ZrS2 (space group R-3m), sheet, 3 layers | LDA | calculated band-gap energy: 0.68 eV; vs expt.: bulk ZrS2 (1T octahedral layered, P-3m1): band gap = 1.68 eV
(001)-oriented Ag₂Zn₈Ga surface (space group C2/m, no. 12), 12.7 Å film | r²SCAN | calculated band-gap energy: 0.00 eV